Simulation summary

| formula | space group | case | theory | remark | result | measured |
|---|---|---|---|---|---|---|
| In2GaAlSb2As2 | Cm, monoclinic | uniaxial strain ε = +1.6% along [001] | r2SCAN | - | cell parameter a 14.32 Å; b lattice parameter 4.308 Å; cell length c 7.612 Å; density 5.170 g/cc; mean NN distance 2.572 Å; shortest Al nearest-neighbour distance 2.456 Å | - |
| In3Ga2As5 | C2 | - | r2SCAN | - | cell parameter a 13.21 Å; b lattice parameter 5.934 Å; cell length c 9.350 Å; density 5.474 g/cc; mean NN distance 2.514 Å; conventional unit-cell parameter β 134.7 ° | - |
| SnTe2 | Pa-3, cubic | relaxed from the pyrite structure | r²SCAN+rVV10 | - | cell parameter a 7.541 Å; density 5.791 g/cc; mean NN distance 2.911 Å; d_min(Sn–any atom) 3.178 Å | - |
| LiGaCl4 | I-4, tetragonal | - | HSE06 | doubtful: two programs disagree under PBEsol | cell parameter a 5.947 Å; cell length c 9.949 Å; mean NN distance 2.222 Å; shortest Ga nearest-neighbour distance 2.188 Å; longest Ga bond length in the first coordination shell 2.188 Å | - |
| CuPt-ordered In2AsSb | - | at p = 4 GPa | r2SCAN | - | cell parameter a 4.377 Å; cell length c 21.50 Å; density 5.956 g/cc; mean NN distance 2.638 Å; shortest In nearest-neighbour distance 2.591 Å; longest In bond length in the first coordination shell 2.770 Å | - |
| Ge3S2Te4 | P3m1, trigonal | biaxially strained by -0.5% in the (0001) plane | r²SCAN+rVV10 | - | cell parameter a 3.649 Å; cell length c 19.68 Å; density 5.798 g/cc; mean NN distance 2.653 Å; shortest Ge nearest-neighbour distance 2.482 Å; longest Ge bond length in the first coordination shell 2.784 Å | - |
| Hf2N2Se | P63/mmc, hexagonal | biaxially strained by +0.8% in the (0001) plane | r2SCAN | - | cell parameter a 3.636 Å; cell length c 13.08 Å; density 10.29 g/cc; mean NN distance 2.290 Å; shortest Hf nearest-neighbour distance 2.139 Å; longest Hf bond length in the first coordination shell 2.142 Å | - |
| VO2 | Fm-3m | - | r2SCAN | - | cell parameter a 4.718 Å; density 5.245 g/cc; mean NN distance 2.043 Å; d_min(V–any atom) 2.043 Å | VO2 (monoclinic, P21/c): density 4.65 g/cm³ (X-ray density) |
| CrF6 | R-3 | - | r²SCAN+rVV10 | - | cell parameter a 4.691 Å; cell length c 12.88 Å; density 3.370 g/cc; mean NN distance 1.739 Å; shortest Cr nearest-neighbour distance 1.739 Å; longest Cr bond length in the first coordination shell 1.739 Å | - |
| C6H5NO3 | P21/m, monoclinic | at p = 2 GPa | HSE06+D3 | - | cell parameter a 6.618 Å; b lattice parameter 5.713 Å; cell length c 7.646 Å; density 1.736 g/cc; mean NN distance 1.143 Å; shortest C nearest-neighbour distance 1.077 Å | - |
| V2CrFe | Fm-3m, cubic | - | r2SCAN | - | cell parameter a 5.730 Å; density 7.406 g/cc; mean NN distance 2.481 Å; shortest V nearest-neighbour distance 2.481 Å; longest V bond length in the first coordination shell 2.481 Å | - |
| Ni3AgSn2Sb | Cm, monoclinic | at p = 16 GPa | r2SCAN | - | cell parameter a 11.58 Å; b lattice parameter 3.995 Å; cell length c 4.908 Å; density 9.871 g/cc; mean NN distance 2.460 Å; shortest Ni nearest-neighbour distance 2.415 Å | - |
| MnCo2Pt8 | C2/m, monoclinic | biaxially strained by -1% in the (100) plane | PBEsol | - | cell parameter a 13.94 Å; b lattice parameter 3.801 Å; cell length c 6.019 Å; density 18.68 g/cc; mean NN distance 2.643 Å; shortest Mn nearest-neighbour distance 2.690 Å | - |
| Rh3Cu2Ag2 | Cmcm, orthorhombic | - | r2SCAN | - | cell parameter a 3.833 Å; b lattice parameter 27.56 Å; cell length c 3.771 Å; density 10.87 g/cc; mean NN distance 2.660 Å | - |
| Cs2La2TeSe3 | P3m1, trigonal | biaxially strained by +3% in the (11-20) plane | HSE06 | - | cell parameter a 4.619 Å; cell length c 17.52 Å; density 4.775 g/cc; mean NN distance 3.250 Å; shortest Te nearest-neighbour distance 3.233 Å; longest Te bond length in the first coordination shell 3.264 Å | - |
| Cr5Al2CN2 | R-3m | spins ferromagnetic | PBEsol | - | cell parameter a 2.798 Å; cell length c 45.59 Å; density 5.704 g/cc; mean NN distance 2.093 Å | - |
| CaCo2Si2 | I4/mmm, tetragonal | - | r2SCAN | - | cell parameter a 3.866 Å; cell length c 9.881 Å; density 4.816 g/cc; mean NN distance 2.406 Å | a = 3.92, c = 9.92 Å |
| Te2Se | R3m, rhombohedral | biaxially strained by +1.2% in the (0001) plane | HSE06+D3 | - | cell parameter a 4.085 Å; cell length c 19.42 Å; density 5.932 g/cc; mean NN distance 2.876 Å; shortest Te nearest-neighbour distance 2.822 Å; longest Te bond length in the first coordination shell 2.985 Å | - |
| SrBi2O4 | C2/m, monoclinic | - | HSE06+D3 | - | cell parameter a 19.75 Å; b lattice parameter 4.312 Å; cell length c 6.273 Å; density 7.137 g/cc; mean NN distance 2.115 Å; conventional unit-cell parameter β 97.05 ° | a = 19.301, b = 4.356, c = 6.105 Å (X-ray powder diffraction, on the paper's own axes), density 7.392 g/cm³ (from XRD lattice parameters) |
| La2FeAlO6 | Fm-3m, cubic | - | PBEsol | - | cell parameter a 7.620 Å; density 6.856 g/cc; mean NN distance 2.042 Å | - |
| PbSnSeTe | Pmm2 | - | r2SCAN | - | cell parameter a 4.415 Å; b lattice parameter 6.323 Å; cell length c 8.989 Å; density 7.048 g/cc; mean NN distance 3.018 Å; shortest Pb nearest-neighbour distance 3.014 Å | - |
| FeTi2Ga2 | P4/mbm, tetragonal | biaxially strained by -1.5% in the (001) plane | PBEsol | - | cell parameter a 6.258 Å; cell length c 3.664 Å; density 6.736 g/cc; mean NN distance 2.458 Å; shortest Ga nearest-neighbour distance 2.427 Å; longest Ga bond length in the first coordination shell 2.662 Å | - |
| MnGe4S5 | I4, tetragonal | FM spin arrangement | PBEsol | - | cell parameter a 8.366 Å; cell length c 5.310 Å; density 4.519 g/cc; mean NN distance 2.548 Å | - |
| N | P42/mnm | - | HSE06+D3 | doubtful: two programs disagree under rVV10 | cell parameter a 3.981 Å; shortest N nearest-neighbour distance 1.102 Å; longest N bond length in the first coordination shell 1.102 Å | - |
| Si2H2Cl4 | P21/c, monoclinic | uniaxial strain ε = +1% along [001] | r²SCAN+rVV10 | - | cell parameter a 6.982 Å; b lattice parameter 6.435 Å; cell length c 8.388 Å; density 1.831 g/cc; mean NN distance 1.763 Å; shortest H nearest-neighbour distance 1.475 Å | - |
| Sc8AlInBi2N4 | Imm2, orthorhombic | - | r2SCAN | - | cell parameter a 3.321 Å; b lattice parameter 28.84 Å; cell length c 5.744 Å; density 5.888 g/cc; mean NN distance 2.450 Å; shortest In nearest-neighbour distance 3.087 Å | - |
| Ag2PdO2 | Immm, orthorhombic | biaxially strained by -2% in the (010) plane | r2SCAN | - | cell parameter a 2.954 Å; b lattice parameter 4.631 Å; cell length c 9.737 Å; density 8.831 g/cc; mean NN distance 2.148 Å; shortest Ag nearest-neighbour distance 2.315 Å | Ag2PdO2 (Immm): a = 3.008 Å (X-ray powder diffraction, on the paper's own axes) |
| bromoform (CHBr3) | P63, hexagonal | at p = 4 GPa | HSE06+D3 | - | cell parameter a 5.966 Å; cell length c 6.398 Å; density 4.256 g/cc; mean NN distance 1.577 Å; shortest C nearest-neighbour distance 1.082 Å; longest C bond length in the first coordination shell 1.082 Å | - |
| PdPt4 | C2/m, monoclinic | at p = 8 GPa | r2SCAN | - | cell parameter a 9.152 Å; b lattice parameter 2.755 Å; cell length c 6.750 Å; density 19.89 g/cc; mean NN distance 2.738 Å; shortest Pd nearest-neighbour distance 2.747 Å | - |
| YAu4Ag2 | I4/mmm, tetragonal | - | r2SCAN | - | cell parameter a 7.112 Å; cell length c 5.360 Å; density 13.38 g/cc; mean NN distance 2.806 Å | - |
| Ca3Ag2Sn2P4 | P-3m1 | - | r²SCAN+rVV10 | - | cell parameter a 4.189 Å; cell length c 17.00 Å; density 4.483 g/cc; mean NN distance 2.709 Å | - |
| Mn2Pd4SiGe | Amm2 | spins ferromagnetic | PBEsol | - | cell parameter a 7.179 Å; b lattice parameter 3.179 Å; cell length c 10.13 Å; density 9.135 g/cc; mean NN distance 2.498 Å | - |